DFT results

[HSE06] Fe2CoNiGe8 (Immm): net magnetization = 0.14 μB per atom
[rev-vdW-DF2] AlSc3N4 (#10) (remark: doubtful: it includes the strain energy of another functional's geometry): relative energy E_rel (reference: P21/m ordering) = 21.13 meV atom⁻¹
[r²SCAN] PdIrTi6 (#200): volume per atom = 15.8 Å^3/atom
[PET-OMat-S (machine-learned potential)] Pb5Sn2Si (#25) (remark: without LO-TO splitting): top zone-centre optical mode = 270 1/cm
[PBEsol] PtNi6Ge (P-6m2), spins alternating (0001) planes: volume per atom = 11.3 Å^3/atom
[HSE06] Sn4WC5 (#156): density of states N(E) averaged over approximately EF ± 0.2 eV = 0.124 states/eV per atom
[rigid-ion Morse (force field)] Mg4Zn3O7 (R3m): volume per atom = 9.3 Å^3/atom
[HSE06] SnZnNa2SSe3 (#8): calculated direct band gap = 1.694 eV
[PBEsol] RuO2 (P42/mnm), +0.5% biaxial strain in the (110) plane: volume per atom = 10.4 Å^3/atom; vs expt.: unstrained RuO2 (P42/mnm): volume = 10.45 Å³/atom (diffraction)
[OFR2] AlFe5Ti6 (#71): density of states N(E) averaged over approximately EF ± 0.4 eV = 0.858 states/eV per atom
[rev-vdW-DF2] Hf3SSe3Te2 (#8), (100) in-plane biaxial strain of +1.6%, no out-of-plane cell relaxation: density of states N(E) averaged over approximately EF ± 0.2 eV = 0.090 states/eV per atom, E_strain = 2.943 meV atom⁻¹, half-trace of the in-plane stress tensor (compression negative) = 1.222 GPa
[GW (G0W0@PBE)] MoWSSe3 (#11), at p = 1.5 GPa: calculated direct band gap = 1.566 eV
[HSE06+D3(BJ)] Hf3ZrS2Se6 (P3m1), on the lattice of Hf3TiS2Se6: calculated direct band gap = 1.714 eV
[HSE06+D3] Kr (#194): calculated direct band gap = 8.643 eV, orientationally averaged effective hole mass (harmonic average) = 3.140 mₑ; vs expt.: Kr (solid, Fm-3m): band gap = 11.7 eV (20 K, optical absorption)
[r²SCAN] Pb3STe2 (#71), biaxially strained by -1.5% in the (010) plane (remark: doubtful): CBM effective mass = 0.17 mₑ
[HISS] HfO2 (P42/nmc): calculated direct band gap = 7.241 eV; vs expt.: HfO2 (phase not stated): smallest direct gap = 5.9 eV